Computed values

| compound | space group | case | functional | remark | result | measured |
|---|---|---|---|---|---|---|
| GeSi$_7$C$_2$ | R3m | - | r²SCAN | - | a-axis length 3.573 angstrom; c-axis lattice parameter 44.48 angstrom; density 2.970 g/cm³; mean nearest-neighbour (NN) spacing 2.121 angstrom; min. Ge–1NN distance 1.996 angstrom; largest Ge–ligand distance in the first coordination shell 2.152 angstrom | - |
| CaNaAuGeS4 | C2 | -3% biaxial strain in the (010) plane | HSE06 | - | a-axis length 9.090 angstrom; b lattice parameter 7.245 angstrom; c-axis lattice parameter 6.769 angstrom; density 4.167 g/cm³; mean nearest-neighbour (NN) spacing 2.363 angstrom; min. Ca–1NN distance 2.885 angstrom | - |
| La9Co2Sn3 | P-3m1 | - | r²SCAN | - | a-axis length 7.380 angstrom; c-axis lattice parameter 9.050 angstrom; density 6.707 g/cm³; mean nearest-neighbour (NN) spacing 2.839 angstrom | - |
| monoclinic Nb6C5 | C2/m | - | PBEsol | - | a-axis length 5.450 angstrom; b lattice parameter 9.418 angstrom; c-axis lattice parameter 5.439 angstrom; density 7.799 g/cm³; mean nearest-neighbour (NN) spacing 2.135 angstrom; conventional unit-cell parameter β 109.6 ° | a = 5.447, b = 9.435, c = 5.447 Å (diffraction, on the paper's own axes) |
| CaLa$_2$Zn$_6$ | P6/mmm | +1.5% uniaxial deformation along [0001] | r²SCAN | - | a-axis length 7.811 angstrom; c-axis lattice parameter 3.856 angstrom; density 5.788 g/cm³; mean nearest-neighbour (NN) spacing 2.790 angstrom; min. Ca–1NN distance 3.209 angstrom; largest Ca–ligand distance in the first coordination shell 3.209 angstrom | - |
| BaVMnP$_2$ | I$\bar{4}$m2 | - | PBEsol | doubtful | a-axis length 3.777 angstrom; c-axis lattice parameter 13.06 angstrom; density 5.442 g/cm³; mean nearest-neighbour (NN) spacing 2.522 angstrom; min. Ba–1NN distance 3.272 angstrom; largest Ba–ligand distance in the first coordination shell 3.272 angstrom | - |
| CdHg3Zn3Te7 | R3m | - | r²SCAN | - | a-axis length 4.502 angstrom; c-axis lattice parameter 77.63 angstrom; density 6.594 g/cm³; mean nearest-neighbour (NN) spacing 2.728 angstrom | - |
| PtAg | R-3m | - | r²SCAN | - | a-axis length 2.797 angstrom; c-axis lattice parameter 28.44 angstrom; density 15.66 g/cm³; mean nearest-neighbour (NN) spacing 2.797 angstrom; min. Ag–1NN distance 2.797 angstrom; largest Ag–ligand distance in the first coordination shell 2.903 angstrom | - |